Formula, Space group, Case, measured, Method, Volume [Å³ per atom]
MnZn3Te4, P-42m, +1.6% biaxial strain in the (110) plane, -, PET-OMat-S+D3(BJ) (machine-learned potential), 29.2
MgV2O6 (magnesium metavanadate), "C2/m, monoclinic", P = 4 GPa, MgV2O6 (C2/m) at ambient pressure: volume 11.28 Å³/atom (diffraction), TM, 10.6
ordered Ta2.5Nb0.5C2, "P4/m, tetragonal", -, -, r2SCAN+SOC, 12.0
Ti2AgAl3 intermetallic, "R-3m, rhombohedral", -, -, r²SCAN, 16.2